Computed values

VCo₄Al₅ in P4/mmm
functional: PBEsol+DMFT
calculated E_gap: 0.00 eV

RuRh₄Pt₄(100) slab in I4/mmm, 16.3 Å thick layer
functional: HSE06
calculated E_gap: 0.00 eV

TaMo6 in R-3
functional: HSE06
calculated E_gap: 0.00 eV

TaRh, (001) film, about 11 Å thick ({0001} on the underlying hexagonal axes), with Ir for the outermost Rh
functional: r2SCAN
calculated E_gap: 0.00 eV

K₂PbSn₂Se₄(010) slab in C2/m, 8.3 Å thick layer
functional: HISS+SOC
calculated E_gap: 2.06 eV

Fe₃PtNi₂ in Pmma
functional: HSE06
calculated E_gap: 0.00 eV

Mg₂Ge₂PSb₂As in C2
functional: mTASK
calculated E_gap: 1.72 eV

In₂PAs(110) slab in Pca2₁, 10.3 Å thick layer
functional: AM05
calculated E_gap: 0.27 eV

Y₅Ru₄Ni in P4/mmm
functional: HSE06
calculated E_gap: 0.00 eV

CaRhN in P4/mmm
functional: r2SCAN+SOC
calculated E_gap: 0.00 eV

Cd₂HgTe₃ in Cc
functional: N12-SX
calculated E_gap: 0.90 eV

Ti₄Ru₅Sn in P4/mmm
functional: vdW-DF3-opt1
calculated E_gap: 0.00 eV

LaBiO2Se in P21/m, (010) surface, 4.1 Å film
functional: HSE06
calculated E_gap: 3.36 eV

Hf₄Ir₄Co₂Ni₂Al₃Ga in Fmm2
functional: PBEsol+DMFT
calculated E_gap: 0.00 eV

Al3B5N5P3 in Cm
functional: HSE06+D3(BJ)
calculated E_gap: 1.55 eV

VPd₃ in P6₃/mmc
functional: HSE06
calculated E_gap: 0.00 eV

Sr₂IrRhO₈ in C2
functional: PBEsol
calculated E_gap: 0.00 eV

AuHgS in C2/m
functional: GW (G₀W₀@r2SCAN)
calculated E_gap: 1.35 eV

In₂S(10-10) slab in P31m, 17.1 Å thick layer
functional: HSE06
calculated E_gap: 0.31 eV

NbFe2In in Fm-3m
functional: HISS
remark: doubtful: a missing or small moment may come from starting with too little spin, or none
calculated E_gap: 1.84 eV

MoVSe₂Te₂ in Pm, atomically thin sheet, 3L
functional: HSE06
calculated E_gap: 0.00 eV

Pb₄GeSe₅ in I4
functional: LDA
calculated E_gap: 0.60 eV
experiment: Pb4GeSe5 (alloy, Fm-3m): band gap = 0.35 eV (300 K)

Cs₃HSe₂O₈ phase III
functional: HSE06
calculated E_gap: 6.11 eV

Hf₃Zr₂C₂N₃(110) slab in I4mm, 4.6 Å thick layer
functional: HSE06
calculated E_gap: 0.00 eV